MgSO4 [No. 63]; r2SCAN+rVV10; V/N 11 Å^3/atom; vs experimental value: volume 10.96 Å³/atom (4 K, diffraction)
Nb3PdAu intermetallic [No. 107]; r²SCAN; V/N 17 Å^3/atom
KAuF6 (potassium gold fluoride) [No. 148]; r2SCAN+rVV10; V/N 14 Å^3/atom; vs experimental value: KAuF6 (R-3m): volume 14.83 Å³/atom (diffraction)
LiBeF3 (lithium beryllium fluoride) [No. 15]; r2SCAN+rVV10; V/N 9 Å^3/atom
Na4IrGe [P4/nmm]; r²SCAN; V/N 29 Å^3/atom
YBe2Ge2 [I4/mmm]; r²SCAN; V/N 16 Å^3/atom
Rb2TiBr6 (rubidium titanium bromide) [No. 225]; r²SCAN; V/N 33 Å^3/atom
Li3Zn2SbO6 [No. 12]; r²SCAN; V/N 10 Å^3/atom
Cu8P (copper phosphide) [No. 139]; r²SCAN; V/N 12 Å^3/atom
Al4Ge4Si3As5 [No. 115]; r²SCAN; V/N 22 Å^3/atom
SiN [No. 61]; HSE; V/N 12 Å^3/atom
MoGeSi [I4mm]; r²SCAN; V/N 14 Å^3/atom